Computed values

hexagonal Ag2Au [P63/mmc], at 6 gigapascals; DFT-LDA; density of states within about 0.2 eV of the Fermi energy 0.249 states/eV per atom
W4Mo [R-3m], +2% biaxial strain in the (0001) plane; DFT (PBEsol); cell volume per atom 16 Å³ per atom
monoclinic Mg2CdCaS4 [Cm]; DFT-LDA; CBM effective mass 0.24 m_0
trigonal InScAl2N4 [P3m1], lattice fixed to that of InGaAl2N4; DFT (PBE); directional harmonic mean hole mass ⟨1/m_h*⟩⁻¹ 0.761 m_0
anatase-type SnO2 [I41/amd], +2.4% biaxial strain in the (001) plane; GW (G0W0@PBE); theoretical lowest direct bandgap 3.368 eV; vs experiment: unstrained SnO2 (tetragonal, P42/mnm): band gap 3.6 eV
RbMg2AsS [I-4m2]; mBJ+SOC; CBM effective mass 0.27 m_0
In2Ga [P-62m]; rSCAN; cell volume per atom 24 Å³ per atom
CuGa5Se8 [P-42m]; r2SCAN meta-GGA (remark: doubtful: it includes the strain energy of another functional's geometry); E_form -0.7 eV/atom
MoPtSi [I4mm], on the lattice of MoGeSi; DFT (PBEsol); ⟨d_NN⟩ 2.594 Å; mean distance between the platinum site and the 10 closest atoms 2.664 Å
Cd2AsH [P4/mmm]; r2SCAN meta-GGA; E_form 0.1 eV/atom
hexagonal TiMoN2 [P-6m2], at 4 gigapascals; r2SCAN meta-GGA; cell volume per atom 10 Å³ per atom
W2MoS6, sheet, +1.6% uniaxial strain in its plane, at right angles to a shortest lattice vector; GFN1-xTB (tight binding); energy relative to the unstrained structure 2.317 meV/atom; uniaxial membrane stress (negative in compression) 1.511 N/m
trigonal ZrSe2 [P-3m1]; GFN1-xTB (tight binding) (remark: doubtful: it relaxed to a cell whose proportions differ from the given one's by over 8%); lowest ω_opt(Γ) (< 0 if imaginary) 127.2 cm⁻¹
ZnSiO3 [C2/m], +2% uniaxial strain along [010]; PBE0@PBE; theoretical E_g 5.3 eV
MgSO4 [Cmcm]; HSE06@PBE; theoretical E_g 7.8 eV
orthorhombic In2O3 [Pbca], +0.75% shear deformation between [100] and [001]; DFT (PBEsol) (remark: without LO-TO splitting); highest optical phonon frequency at Γ 595 cm⁻¹; vs experiment: unstrained In2O3 (cubic bixbyite, Ia-3): highest zone-centre phonon 628 cm⁻¹ (powder, 300 K, Raman scattering)
MoReS4, free-standing 2D crystal, in-plane ε_xx = ε_yy = -0.8%; PET-OMAD-S (machine-learned potential) (remark: without LO-TO splitting); highest optical phonon frequency at Γ 405 cm⁻¹
tetragonal Pb2SSe [P4/mmm]; DFT-LDA; bulk modulus K 62 GPa
monoclinic NbTaGa6 [C2/m]; DFT (PBE); cell volume per atom 16 Å³ per atom
elpasolite-type Cs2AgInF6, uniaxial [001] strain of +1.5%; DFT (PBEsol); energy relative to the unstrained structure 0.772 meV/atom; applied uniaxial stress (σ > 0 for tension) 0.536 GPa
trigonal Ti2Ta3Nb3C4 [P3m1], uniaxial [0001] strain of -1.5%; optB88-vdW (remark: doubtful); density of states within about 0.4 eV of the Fermi energy 0.578 states/eV per atom
BiSb3Te6, sheet, +1% biaxial strain in its plane; DFT (PBEsol); CBM effective mass 0.09 m_0
monoclinic SiCO4 [P21], biaxially strained by +2.4% in the (010) plane; PET-MAD-S 1.6 (machine-learned potential); energy relative to the unstrained structure 6.483 meV/atom; half-trace of the in-plane stress tensor (compression negative) 3.952 GPa
cubic FeNi [Pm-3m]; DFT (PBE); magnetization M 1.8 μB/atom; vs experiment: FeNi (alloy, Fm-3m): saturation moment per atom 1.64 μB (magnetic induction)
trigonal GeSi2 [P-3m1], biaxially strained by -2% in the (0001) plane; SevenNet-0 (machine-learned potential) (remark: without LO-TO splitting); highest optical phonon frequency at Γ 402 cm⁻¹
Zr2Se3S, free-standing 2D crystal, in-plane ε_xx = ε_yy = +3%; DFT-LDA; theoretical lowest direct bandgap 0.764 eV
stannite-type Cu2FeSnSe4, -1.5% strain along the [110] axis, no transverse cell relaxation; MACE-MPA-0 (machine-learned potential); energy relative to the unstrained structure 1.404 meV/atom; applied uniaxial stress (σ > 0 for tension) -1.288 GPa
trigonal MgZnO2 [P3m1]; DFT-LDA (remark: doubtful: it includes the strain energy of another functional's geometry); E_form -2.2 eV/atom
orthorhombic MnPtNi2 [Cmmm]; DFT (PBEsol) (remark: not the ground state); magnetization M 1.3 μB/atom
monoclinic ZrHfCN [Cm], biaxially strained by +1% in the (010) plane; CHGNet 0.3.0 (machine-learned potential); energy relative to the unstrained structure 2.410 meV/atom; half-trace of the in-plane stress tensor (compression negative) 3.030 GPa
H2Sb2TiO6 [P-3m1], on the lattice of H2Sb2ZrO6; DFT (PBE); directional harmonic mean hole mass ⟨1/m_h*⟩⁻¹ 2.198 m_0
orthorhombic Hf2ZrVN4 [Pmm2]; r2SCAN meta-GGA (remark: doubtful); density of states within about 0.2 eV of the Fermi energy 0.451 states/eV per atom